DFT results

GaCdInO4 (R3m, no. 160) by DFT (PBE) -> volume 13.2 Å³ per atom
Heusler MgNi2Sn by PET-OMat-S (machine-learned potential) -> volume 14.6 Å³ per atom; vs observed: volume 14.17 Å³/atom (diffraction)